Simulation summary

[WC] CaCuOS [Cmcm, no. 63]: atomic volume = 15 Å^3/atom
[PBEsol] GaAlN2 [P3m1, no. 156], ε_biax = +1% in the (0001) plane, all other strains zero: εs = 10
[LDA] TaSnW2S8 [Pmm2] (remark: doubtful: it includes the strain energy of another functional's geometry): E_f = -0.8 eV atom⁻¹
[PBEsol] Ni3Cu3Sn2 [R-3m], at 7.5 GPa: calculated Eg = 0.0 eV
[PBEsol] ZrSnSe4, 2D form, uniaxial strain of -2.4% in the sheet plane, transverse to the shortest primitive vector: average DOS within approximately ±0.2 eV of the Fermi level = 0.214 states/eV per atom
[r2SCAN+D3(BJ)] PHF2 [P212121]: mh* (harmonic average over directions) = 1.161 m_e
[PBEsol] rhombohedral lanthanum aluminium oxide [R-3c, no. 167]: atomic volume = 11 Å^3/atom; vs experiment: volume = 10.85 Å³/atom (diffraction)
[PET-OMat-S (machine-learned potential)] Hg8S4Te3Se [P3m1, no. 156]: E_f = -0.1 eV atom⁻¹
[LDA] GaAl3N4 [Pmm2, no. 25] (remark: doubtful: it includes the strain energy of another functional's geometry): E_f = -1.6 eV atom⁻¹
[PBE0] AlVC2 [P63mc]: calculated min. direct gap = 2.137 eV
[GFN1-xTB (tight binding)] zincblende germanium carbide, -0.75% biaxial strain parallel to (110): mh* (harmonic average over directions) = 0.438 m_e, E_strained − E_unstrained = 1.571 meV/atom, average in-plane normal stress (+ tensile, − compressive) = -2.737 GPa
[SevenNet-l3i5 (machine-learned potential)] MgCuO2 [P-6m2, no. 187]: softest optical mode frequency at q = 0 (negative if unstable) = 190.3 cm⁻¹
[MACE-MPA-0 (machine-learned potential)] GeTa2C2Sn [P3m1, no. 156], -0.5% biaxial strain parallel to (0001): E_strained − E_unstrained = 0.483 meV/atom, average in-plane normal stress (+ tensile, − compressive) = -0.919 GPa
[PBE] SnHf2SiO8 [Cmm2, no. 35]: calculated min. direct gap = 2.964 eV
[EAM (force field)] Ti2WAl9 [P4/mmm, no. 123]: C44 = 35.31 GPa
[PBE] Cu2NiO3 [P42/mmc, no. 131]: bulk elastic modulus = 155 GPa
[rSCAN] NiAgCu2In2 [P-6m2, no. 187], at a pressure of 1.5 GPa: calculated Eg = 0.0 eV
[PBE] B11 TiAg [P4/nmm, no. 129]: average DOS within approximately ±0.2 eV of the Fermi level = 0.494 states/eV per atom
[r2SCAN] SnZn3Te4 [P4/mmm, no. 123], at a pressure of 2 GPa: unit-cell edge length a = 4.147 angstrom, lattice parameter c = 11.55 angstrom, ρ = 6.901 g/cm^3, ⟨dNN⟩ = 2.816 angstrom, shortest center-to-vertex distance in the Zn coordination polyhedron = 2.773 angstrom, distance from Zn to its farthest first-shell neighbor = 2.994 angstrom
[PBE] scandium orthotantalate (ScTaO4) [Cmc21, no. 36], +2.4% [100] uniaxial strain: atomic volume = 13 Å^3/atom
[PBEsol] boron monoarsenide (BAs) [P63mc, no. 186], lattice parameters set to BP values (remark: without LO-TO splitting): highest optical phonon frequency at Γ = 854 cm⁻¹; vs experiment: unstrained BAs (zinc blende, F-43m): highest zone-centre phonon = 698 cm⁻¹ (single crystal, 294 K, Raman spectroscopy)
[LDA] Si4C3Ge [P-43m, no. 215] (remark: doubtful): average DOS within approximately ±0.2 eV of the Fermi level = 0.098 states/eV per atom
[PBEsol] Mg6AgSb [Amm2, no. 38]: average DOS within approximately ±0.2 eV of the Fermi level = 0.371 states/eV per atom
[HSE06@PBE] BiSb5Te9, 2D form, uniaxial strain of +1% in the sheet plane, transverse to the shortest primitive vector: EA = 4.3 eV